Simulation summary

compound  symmetry  system  theory  atomic volume [Å3/atom]  measured
BeCu₂ZrS₄  Ama2, no. 40  -  hybrid DFT (HSE06)  17.9  -
HfZrNi2Au  Cmmm  +2% biaxial strain in the (001) plane  DFT (r2SCAN)  16.3  -
YCuP₂S₆  P3̄1c, no. 163  -  r2SCAN+D3(BJ)  21.1  -
3C-Ag  -  -  DFT (r2SCAN)  17.3  volume = 16.87 Å³/atom (diffraction)
TaZrCoSi₂  C2/m, no. 12  -  PET-OMat-S (machine-learned potential)  15.1  -
double perovskite LiLa₂RuO₆  -  uniaxially strained by -2% along [100]  DFT (PBEsol)  12.0  unstrained LiLa2RuO6 (P21/c): volume = 12.20 Å³/atom (diffraction)
HfNbF₆  Fm3̄m, no. 225  biaxially strained by -0.5% in the (111) plane  DFT (r2SCAN)  17.8  -
As₂S₃  P2₁/m, no. 11  -  rev-vdW-DF2  22.0  As2S3 (P21/c): volume = 23.14 Å³/atom (diffraction)